NbSb2 (C2/m): theory against experiment

### Density
| source | value | notes |
|---|---|---|
| r2SCAN+rVV10 | 8.22 g/cm³ | calculated |
| HSE06 | 8.33 g/cm³ | calculated |
| PBEsol | 8.405 g/cm³ | calculated |
| vdW-DF3-opt2 | 8.2 g/cm³ | calculated |
| PBE | 8.07 g/cm³ | calculated |
| r2SCAN | 8.13 g/cm³ | calculated |
| experiment | 8.22 g/cm³ | monoclinic |

### Volume
| source | value | notes |
|---|---|---|
| MACE-MPA-0 (machine-learned potential) | 22.71 Å³/atom | calculated |
| vdW-DF3-opt2 | 22.72 Å³/atom | calculated |
| PBEsol | 22.16 Å³/atom | calculated |
| r2SCAN+rVV10 | 22.64 Å³/atom | calculated |
| r2SCAN | 22.91 Å³/atom | calculated |
| HSE06 | 22.35 Å³/atom | calculated |
| PBE | 23.03 Å³/atom | calculated |
| WC | 22.72 Å³/atom | calculated |
| SevenNet-l3i5 (machine-learned potential) | 23.09 Å³/atom | calculated |
| PET-OMAD-S (machine-learned potential) | 22.18 Å³/atom | calculated |
| experiment | 22.25 Å³/atom | 130 K, diffraction |
| experiment | 22.35 Å³/atom | diffraction |